As measured, unstrained MnB2 (P6/mmm) has an ordered moment of 2.6 μB (powder, for Mn, neutron diffraction). Within mTASK, MnB2 [P6/mmm] (+1.2% uniaxial strain along [0001]) is found to have a density of states within about 0.4 eV of the Fermi level of 0.088 states/eV per atom and a largest spin moment on one atom of 3.328 μB.